DFT (PBEsol) predicts that ZrCu [R-3m] has a mean atomic volume of 17 Å^3/atom. DFT (PBE) gives Hf2Ba2N3F3 [P-4m2] a mean atomic volume of 16 Å^3/atom. DFT (PBEsol) gives insoluble anhydrite (CaSO4) (-0.8% biaxial strain in the (001) plane) a mean atomic volume of 12 Å^3/atom. Experimentally, unstrained CaSO4 (Cmcm) has a volume of 12.73 Å³/atom (diffraction). DFT (PBEsol) gives Cu4AgCo [R-3m] a mean atomic volume of 15 Å^3/atom.